mBJ run on tetragonal ZrSnSi2O8 (I-4) finished: electron band mass = 0.62 m_e
DFT-LDA run on trigonal Ta2MoSe4Te2 (P3m1), +1.5% biaxial strain parallel to (0001) finished: average DOS within approximately ±0.2 eV of the Fermi level = 0.643 states/eV per atom
GGA-PBEsol run on monoclinic SnSi6C3Ge4 (Cm), -1.5% [100] uniaxial strain finished: R(589 nm) = 51.35 %, real refractive index (589 nm) = 4.271, extinction coefficient k at 589 nm = 2.709, real refractive index (193 nm) = 1.374, extinction coefficient k at 193 nm = 2.462
GGA-PBEsol run on cubic Ba2UCoS6 (Fm-3m) finished: mass per unit volume = 5.814 g/cc, mean nearest-neighbour distance = 2.509 Å, cell parameter a = 9.557 Å, mean distance between the cobalt site and the 6 closest atoms = 2.259 Å
r²SCAN run on rhombohedral MgCdScN (R3m) finished: theoretical Eg = 0.00 eV
optPBE-vdW run on SrScAgTe3 (P21/m) finished: atomic volume = 30.2 Å3/atom
GGA-PBEsol run on tetragonal AgNaIn2Se4 (I-42m) (remark: doubtful) finished: harmonic average of the effective mass of holes over crystal directions = 0.222 m_e
GGA-PBEsol run on Ti2CoRuGe2 (Pmc21) finished: average DOS within approximately ±0.4 eV of the Fermi level = 0.737 states/eV per atom, GH = 64.55 GPa, polycrystalline Young's modulus (Hill) = 172.8 GPa, νH = 0.338, isotropic aggregate VP = 5.795 km/s, transverse elastic wave velocity in the polycrystal = 2.866 km/s
evGW@r2SCAN run on monoclinic Ge2Sb4SeTe7 (Pm), applied [010]–[001] shear of +2.25% (remark: doubtful) finished: theoretical Eg = 0.41 eV
r²SCAN run on tetragonal Al4GaN4As (I-4m2), -1.5% [001] uniaxial strain finished: cell parameter a = 3.287 Å, c lattice constant = 23.02 Å, mass per unit volume = 4.121 g/cc, mean nearest-neighbour distance = 1.968 Å, minimum first-shell distance around As = 2.345 Å, distance from As to its farthest first-shell neighbor = 2.345 Å
MACE-MPA-0 (machine-learned potential) run on Ba3IrO6 (C2/m), -1.2% biaxial strain in the (010) plane finished: energy relative to the unstrained structure = 1.896 meV per atom, average in-plane stress (σxx + σyy)/2 (tensile > 0) = -1.484 GPa
r2SCAN+D3(BJ) run on stannite Cu2CdSnS4, -0.5% [100] uniaxial strain finished: theoretical min. direct gap = 0.358 eV [observed: unstrained Cu2CdSnS4 (stannite, I-42m): band gap 1.24 eV (300 K, direct, average or recommended value)]
r²SCAN run on cubic GeTe2 (Pa-3), at the lattice parameters of PbTe2 finished: compression modulus = 12 GPa
PET-MAD-S 1.6 (machine-learned potential) run on CaLi4P2 (Cmmm) finished: compression modulus = 34 GPa
MACE-MPA-0 (machine-learned potential) run on tetragonal Ru2RhNiAl4 (P4mm) finished: GH = 109.1 GPa, polycrystalline Young's modulus (Hill) = 273.9 GPa, elastic tensor component C11 = 322.0 GPa, elastic tensor component C12 = 120.3 GPa, elastic tensor component C13 = 113.7 GPa, elastic tensor component C33 = 337.1 GPa
DFT-LDA run on Fe2AlB2 MAB phase, two-up, one-down spin sequence finished: magnetic moment per atom = 0.17 μ_B/atom [observed: Fe2AlB2 (Cmmm): net moment 0.48 μB/atom (at 2 K, by magnetometry, on a single crystal)]
DFT-LDA run on cubic Tm3PbC (Pm-3m) finished: theoretical Eg = 0.00 eV
SevenNet-0 (machine-learned potential) run on Sc4RuCo (P4/mmm) finished: heat of formation = -0.40 eV per atom
GGA-PBEsol run on rhombohedral InAlO3 (R3c) finished: ⟨ε∞⟩ = 4.213, directionally averaged long-wavelength refractive index = 2.053, Δn (ne − no) = -0.064
GGA-PBEsol run on monoclinic Sr12Si3GeO4 (Pm), +1.5% [001] uniaxial strain finished: theoretical Eg = 0.32 eV
MACE-MPA-0 (machine-learned potential) run on trigonal Zr3NbGa2C2 (P-3m1), P-3m1 ordered phase, 17% dissimilar pairs finished: transverse elastic wave velocity in the polycrystal = 3.328 km/s, Debye temperature from elastic constants = 432.9 K
PBEsol+SOC run on trigonal TiVSn2S8 (P-3m1), -3.6% equibiaxial strain in (0001), other strain components zero finished: magnetic moment per atom = 0.08 μ_B/atom
r²SCAN run on tetragonal Nb6WPd (I4/mmm) finished: atomic volume = 17.3 Å3/atom
SevenNet-0+D3(BJ) (machine-learned potential) run on monoclinic Cu2Sc2SiGeSe8 (C2) finished: atomic volume = 24.6 Å3/atom
r2SCAN-L run on NaFeP (P4/nmm), at 3 GPa finished: average DOS within approximately ±0.2 eV of the Fermi level = 0.415 states/eV per atom
r²SCAN run on tetragonal MnW3Co8 (P-4m2), at the lattice parameters of NbW3Co8 finished: mean nearest-neighbour distance = 2.480 Å, mean distance between the manganese site and the 16 closest atoms = 2.808 Å
PET-OMat-S (machine-learned potential) run on tetragonal Ti4CrNi3 (P4/mmm) finished: compression modulus = 149 GPa
GGA-PBEsol run on orthorhombic K2MnS2 (Ibam), +1.5% [100] uniaxial strain finished: harmonic average of the effective mass of holes over crystal directions = 0.936 m_e, largest local magnetic moment (spin contribution) = 4.059 μB, energy relative to the unstrained structure = 0.277 meV per atom, uniaxial stress σ (positive in tension) = 0.335 GPa [observed: unstrained K2MnS2 (orthorhombic K2MnS2 type, Ibam): ordered moment 2.279 μB (single crystal, for Mn, 4 K, single-crystal neutron diffraction)]
DFT-LDA run on monoclinic Pt2Cu3Au3 (Pm), Pm ordered phase, 43% dissimilar pairs (remark: doubtful: it includes the strain energy of another functional's geometry) finished: heat of formation = 0.03 eV per atom
WC run on rhombohedral Pt2Cu3Ga2 (R3m), +3% axial strain along [0001] at fixed cross-section finished: average DOS within approximately ±0.2 eV of the Fermi level = 0.417 states/eV per atom
r²SCAN run on CdSbSe2I (C2/m) finished: atomic volume = 29.7 Å3/atom
r²SCAN run on tetragonal CrRu2ZnN (P4/mmm) finished: elastic tensor component C13 = 104.2 GPa, elastic tensor component C33 = 414.6 GPa, elastic tensor component C44 = 86.45 GPa, largest local magnetic moment (spin contribution) = 2.460 μB, νH = 0.274, isotropic aggregate VP = 6.532 km/s